Task: estimate the EAM (force field) result for PtNi4Pd4 (#139).
Answer: volume 13.1 Å^3/atom

Q: What does r²SCAN give for BiZnP (#156)?
A: The volume is 21.4 Å^3/atom.

Q: What does GGA-PBEsol give for CdZnNaKSbP (#156)?
A: The volume is 26.1 Å^3/atom.

Q: What does GGA-PBEsol give for Cu2B2SSe3 (#1) (C2-ordered, unlike-pair fraction 50%) (remark: doubtful: it relaxed to a cell whose proportions differ from the given one's by over 8%)?
A: The volume is 15.8 Å^3/atom.

Task: estimate the MACE-MPA-0 (machine-learned potential) result for CaRuCuSi2 (C2).
Answer: volume 16.9 Å^3/atom

Q: What does r²SCAN give for Y3SiC (#221)?
A: The volume is 22.1 Å^3/atom.

Q: What does PET-OMat-S (machine-learned potential) give for Co2VGe (#225)?
A: The volume is 12.0 Å^3/atom.

Task: estimate the vdW-DF-cx result for CsPdO6Br (P312) (+2.25% biaxial strain in the (11-20) plane).
Answer: volume 16.8 Å^3/atom

Q: What does SG4 give for Ni2CuSn (Fm-3m) (-3% biaxial strain in the (111) plane)?
A: The volume is 12.4 Å^3/atom.
Experiment gives unstrained Ni2CuSn (Fm-3m) a volume of 13.05 Å³/atom (diffraction).

Q: What does GGA-PBEsol give for alpha-CrSr2O4 (↑↑↓)?
A: The volume is 12.6 Å^3/atom.
As measured, CrSr2O4 (Pna21) has a volume of 14.80 Å³/atom (diffraction).

Q: What does SevenNet-l3i5 (machine-learned potential) give for rhombohedral FeBiO3 ((11-20) in-plane biaxial strain of -2%)?
A: The volume is 12.6 Å^3/atom.
As measured, unstrained FeBiO3 (R3c) has a volume of 12.47 Å³/atom (295 K, diffraction).

Q: What does BEEF-vdW give for ScCaSeS (#160)?
A: The volume is 21.9 Å^3/atom.

Q: What does r²SCAN give for Bi2SnBa (#63) ((100) in-plane biaxial strain of +1%)?
A: The volume is 35.5 Å^3/atom.

Q: What does r²SCAN give for Ga2Ag2SSe3 (#1) (P1-ordered, unlike-pair fraction 50%)?
A: The volume is 23.8 Å^3/atom.

Task: estimate the BEEF-vdW result for Ir3Ce (#166) (ε_[11-20] = -0.8%, uniaxial).
Answer: volume 18.3 Å^3/atom
In experiments on unstrained Ir3Ce (R-3m), the volume is 17.65 Å³/atom (diffraction).

Task: estimate the HSE result for Al4NiCoIr2 (#99).
Answer: volume 12.6 Å^3/atom

Q: What does PET-OMat-S (machine-learned potential) give for GaPtMo (#65) (ε_[100] = +2%, uniaxial)?
A: The volume is 15.5 Å^3/atom.

Task: estimate the PET-OMat-S (machine-learned potential) result for PbZnTe2 (P3m1).
Answer: volume 37.4 Å^3/atom

Task: estimate the GGA-PBEsol result for Mg4KPAs2 (#123).
Answer: volume 24.2 Å^3/atom

Task: estimate the WC result for L10 PtNi.
Answer: volume 12.9 Å^3/atom

Task: estimate the HSE06+D3 result for CS14 (#166).
Answer: volume 27.9 Å^3/atom
Experimentally, CS14 (R-3m) has a volume of 25.30 Å³/atom (diffraction).

Task: estimate the PBEsol+D3 result for AlGaN2 (#12).
Answer: volume 11.7 Å^3/atom

Task: estimate the SOGGA result for Pt5IrMo2 (#38) ((001) in-plane biaxial strain of +1%).
Answer: volume 14.9 Å^3/atom

Task: estimate the PBEsol+D3(BJ) result for SnKCsF6 (#149) (remark: doubtful: it relaxed to a cell whose proportions differ from the given one's by over 8%).
Answer: volume 19.9 Å^3/atom

Task: estimate the LDA result for CsScCdF6 (P312).
Answer: volume 18.1 Å^3/atom

Task: estimate the r²SCAN result for IrCoGe2 (#4).
Answer: volume 13.8 Å^3/atom

Q: What does rVV10 give for Ta4ReTe10 (Cm) (-1% biaxial strain in the (001) plane)?
A: The volume is 27.4 Å^3/atom.

Task: estimate the SevenNet-0 (machine-learned potential) result for In3Mg2 (#166).
Answer: volume 24.9 Å^3/atom

Q: What does GGA-PBEsol give for Li2SiSe2S (#36)?
A: The volume is 21.4 Å^3/atom.

Q: What does GGA-PBEsol give for Sc6BC (P2/m) (+0.8% biaxial strain in the (001) plane)?
A: The volume is 20.0 Å^3/atom.

Task: estimate the GGA-PBEsol result for ScCa2O3F (#129).
Answer: volume 13.6 Å^3/atom

Task: estimate the HSE result for Ga3AlAu4Zr4 (#215).
Answer: volume 20.5 Å^3/atom